In experiments on CdGa2Te4 (I-4), the volume is 31.32 Å³/atom (diffraction). Calculations on defect chalcopyrite cadmium gallium telluride with r2SCAN yield an average volume per atom of 33 Å³/atom.
With PET-OMat-S (machine-learned potential), we obtain for InAlAsSb in Pmm2 a bulk elastic modulus of 49 GPa.
With PBEsol, we obtain for RbN2 in I4/mmm an average volume per atom of 21 Å³/atom.
With PBEsol, we obtain for Pb3HfZr2O9 in P3m1 (+3% biaxial strain in the (0001) plane, other dimensions held) a wavenumber of the lowest-lying optical phonon at the Brillouin zone centre (negative if imaginary) of 20.94 cm^-1, an average ε<sub>∞</sub> of 5.852, a directionally averaged long-wavelength refractive index of 2.419 and a Δn (n<sub>e</sub> − n<sub>o</sub>) of -0.081.
Calculations on a sheet of TaSnSe4 (+2.4% biaxial strain in its plane) with PBEsol yield an avg. NN distance r<sub>NN</sub> of 2.631 Å, a thickness between the outermost atoms of 3.349 Å, a distance from tantalum to the closest atom in its first coordination shell of 2.581 Å and a maximum first-shell bond length around tantalum of 2.625 Å.
With PBEsol, we obtain for rhombohedral PrYO<sub>2</sub>F<sub>2</sub> in R3m a magnetic moment per atom of 0.3 Bohr magnetons per atom.
With r²SCAN+rVV10, we obtain for trigonal TaNbCN in P3m1 (+1.2% biaxial strain in the (0001) plane) a density of states within about 0.2 eV of the Fermi energy of 0.577 states/eV per atom.
With r2SCAN, we obtain for HfNb2TiO8 in Pm (+2.4% uniaxial strain along [100], other dimensions held) an avg. NN distance r<sub>NN</sub> of 2.008 Å, a distance from titanium to the closest atom in its first coordination shell of 1.965 Å and a maximum first-shell bond length around titanium of 2.072 Å.